First-principles data

Within PW91, PbZrO2Se in P4/mmm (at 2.5 GPa) is found to have a computed electronic band gap of 1.00 eV.

CuPt-ordered GaP$_{0.5}$As$_{0.5}$ was studied in HSEsol, where its computed electronic band gap equals 1.51 eV. Experimentally, GaP0.5As0.5 (alloy, F-43m) has a band gap of 2.0 eV (300 K).